Compound & Symmetry & System & Method & Calculated smallest direct gap [eV] & lab value \\
\hline
AlLa$_{3}$O$_{6}$ & R$\bar{3}$ & - & SCAN & 4.387 & - \\
SrC2-II & C2/c & - & GW (G0W0@PBE) & 4.620 & - \\
xanthoconite (silver orthothioarsenite) & - & uniaxially strained by -3% along [001], zero transverse strain & HSE06@PBE & 2.689 & unstrained Ag3AsS3 (R3c): smallest direct gap 2.17 eV (optical absorption) \\
monoclinic KO$_{3}$Cl & - & +2.25% shear deformation between [100] and [010] & r2SCAN+D4 & 5.937 & unstrained KO3Cl (P21/m): band gap 8.0 eV (reflection and photoemission yield spectra) \\